Within HSE06, RhScO₃ [R-3] is found to have a calculated band gap of 3.47 eV. Within HSE06, brannerite-type MgV2O6 [C2/m] is found to have a calculated band gap of 4.06 eV. Within r²SCAN, RhGa₃O₆ [P2₁/m] is found to have a calculated band gap of 1.85 eV. Sr2CaCd2As2Se2 [R-3m] was studied in DD-RSH-CAM with spin-orbit coupling, where its calculated band gap equals 1.94 eV. ordered Hg₀.₇₅Cd₀.₂₅S [I-42m] was studied in r2SCANh, where its calculated band gap equals 0.74 eV. beryllium telluride (BeTe) [P6₃mc] was studied in HSE06, where its calculated band gap equals 2.87 eV. Measurements on BeTe (zinc blende, F-43m) find a band gap of 2.8 eV (300 K, indirect, optical reflection). Within G0W0 with spin-orbit coupling, Ga₂SrTe₄ [Cccm] is found to have a calculated band gap of 1.23 eV. In the lab, Ga2SrTe4 (I4/mcm) shows a band gap of 0.93 eV (powder, 295 K, diffuse reflectance). Within HSE06, In₂BeMg₅Li₂Te₁₀ [P1] is found to have a calculated band gap of 2.66 eV. AuIn26As26I [R3m] was studied in HSEsol, where its calculated band gap equals 0.00 eV. MgBaO₂ [P3₁21] was studied in r²SCAN, where its calculated band gap equals 3.79 eV. magnesium orthostannate (Mg₂SnO₄) [P4₁22] was studied in r²SCAN, where its calculated band gap equals 3.76 eV. AlB2-type YB2 [P6/mmm] was studied in r²SCAN, where its calculated band gap equals 0.00 eV. Experimentally, YB2 (P6/mmm) has a band gap of 0 eV (metallic, no gap). Within r2SCANh, In₇AgY₈O₂₄ [P-1] is found to have a calculated band gap of 1.52 eV. Within HSE06, tungsten sulfoselenide (WSeS) [P-3m1] is found to have a calculated band gap of 1.41 eV. When WSeS (P3m1) is measured, the optical gap is 1.84 eV (film, 1 layer, photoluminescence band centre). Ti₂BN [P6₃mc] was studied in r²SCAN, where its calculated band gap equals 0.00 eV. CsCuZrTe3 [Cmcm] was studied in HSE06, where its calculated band gap equals 0.19 eV.